Calculated properties

[r2SCAN] Ni₂AsSe₂, sheet, bilayer, one layer rotated by 180°, Se directly above Se: computed energy gap = 0.00 eV
[r2SCAN] TiO (space group P-62m): N(E) within ~0.4 eV of EF = 0.194 states/eV per atom
[HSE06+D3] BSe, sheet, two layers, turned 180°, Se over Se: IP = 6.13 eV
[PBEsol] cubic AlPt₃: heat of formation = -0.71 eV atom⁻¹ [experiment: AlPt3 (P4/mbm): formation enthalpy = -280 kJ/mol, or -0.7255 eV/atom (quoted from the de Boer 1988 and Pretorius 1991 compilations)]
[DD-r2SCANH] Sn₂CaS₃ (space group No. 164): computed energy gap = 1.03 eV
[PBEsol] NdYGa4Sb2 (space group P4/mmm), 1 + 1 superlattice: computed energy gap = 0.00 eV
[PBEsol] Er2BiSe (space group R-3m): spin polarization near the Fermi level = -92.21 %, largest local magnetic moment (spin contribution) = 2.419 μB
[HSE06] InSmSe₂ (space group No. 166): computed energy gap = 0.00 eV